Crystal  Space group  Case  Theory  Remark  Result  experimental value
B2 CsH  -  -  HSE  -  cell volume per atom 28.1 Å3/atom  CsH (Fm-3m): volume = 32.40 Å³/atom (diffraction)
YAgO2  P63/mmc  at 12 GPa  CHGNet 0.3.0 (machine-learned potential)  -  cell volume per atom 15.4 Å3/atom  -
ZnV2Te4  C2/m  -  MACE-MPA-0 (machine-learned potential)  without LO-TO splitting  ω$_{max}$(Γ) 219 cm⁻¹  -
In$_2$Au$_4$SbBi  #69  -  HSE  doubtful  DOS near E$_F$ (about ±0.2 eV) 0.330 states/eV per atom  -
SrMgPt2Al  I-4m2  on the lattice of CaMgPt2Al  HSE  -  theoretical VBM–CBM gap 0.00 eV  -
Ru$_7$Al  #42  -  GGA-PBEsol  -  EPC constant λ 0.502; electronic mean free path at T = 300 K 3.357 nm  -
Cd$_2$HgS$_2$Te  #44  -  TPSS  -  ΔH$_f$ -0.39 eV per atom  -
ZrRhPdAu  Pmmm  -  PET-MAD-S 1.6 (machine-learned potential)  -  incompressibility 168 GPa  -
Li$_4$IrO$_4$  #12  -  r²SCAN  not the ground state  maximum local spin moment 1.389 μB  -
cubic BaF$_2$  -  biaxially strained by -0.8% in the (110) plane  r²SCAN  without LO-TO splitting  ω$_{max}$(Γ) 250 cm⁻¹  unstrained BaF2 (fluorite, Fm-3m): highest zone-centre phonon = 240.9 cm⁻¹ (single crystal, 300 K, Raman spectroscopy)
Sc$_2$Pd$_3$In$_2$  #166  -  MACE-MPA-0 (machine-learned potential)  -  ΔH$_f$ -0.73 eV per atom  -
ordered PbSe$_{0.8}$Te$_{0.2}$  #166  biaxially strained by -1% in the (0001) plane  SevenNet-0 (machine-learned potential)  -  cell volume per atom 30.9 Å3/atom  -
Sc$_5$CuS$_8$  #216  -  PET-OMAD-S+D3(BJ) (machine-learned potential)  -  cell volume per atom 19.8 Å3/atom  -
CsOsF6  R-3m  +1.2% shear strain between [1-100] and [11-20]  HSE12s  -  maximum local spin moment 1.772 μB; E(ε) − E(0) 0.060 meV per atom; shear stress 0.085 GPa  -
ordered BaZnGe$_{0.5}$Sn$_{0.5}$  #187  -  GGA-PBEsol  -  DOS near E$_F$ (about ±0.2 eV) 0.302 states/eV per atom; Hill shear modulus 27.74 GPa; VRH Young's modulus 68.44 GPa; elastic modulus C$_{11}$ 89.73 GPa; elastic modulus C$_{12}$ 27.35 GPa; elastic modulus C$_{13}$ 24.70 GPa  -
HfAlSe  #129  in the HfGaSe lattice  SCAN  -  DOS near E$_F$ (about ±0.2 eV) 0.399 states/eV per atom  -
Au$_5$AgGa  #123  -  PBEsol+D3(BJ)  doubtful: it includes the strain energy of another functional's geometry  ΔH$_f$ -0.04 eV per atom  -
SrLa$_2$S$_2$F$_4$  #139  biaxially strained by -1% in the (001) plane  HSE  without LO-TO splitting  ω$_{max}$(Γ) 382 cm⁻¹  -
SrCuH$_3$  #36  -  HISS  -  theoretical smallest valence-to-conduction band gap at the same k-point 2.464 eV  -
SiC  #136  biaxially strained by +1.6% in the (001) plane  PBEsol on HSE06 bands+SOC  doubtful  μ$_e$,⊥(300 K) along the strain-plane normal 1132 cm²/Vs; 300 K hole mobility μ$_p$, avg. over crystal directions 346.9 cm²/Vs; average hole drift mobility in the plane of strain at 300 K 468.4 cm²/Vs; hole mobility perpendicular to the strained plane at 300 K 103.8 cm²/Vs  unstrained SiC (4H, P63mc): hole mobility = 115 cm²/(V s); unstrained SiC (6H, P63mc): electron mobility = 400 cm²/(V s) (300 K, drift mobility, purest material)
In$_2$Ga$_5$As$_7$  #119  -  GGA-PBEsol  doubtful: the gap is so narrow that the bands may be crossed or inverted  theoretical smallest valence-to-conduction band gap at the same k-point 0.036 eV  -
CsBrF$_2$  #58  biaxially strained by +1.5% in the (010) plane  GGA-PBEsol  -  static k value 6.1  -
ZrVW$_2$  #123  -  HSE  -  elastic modulus C$_{44}$ -28.41 GPa  -
ordered Cs$_{0.5}$Li$_{0.5}$ZnP  #164  -  r²SCAN  -  cell volume per atom 21.4 Å3/atom  -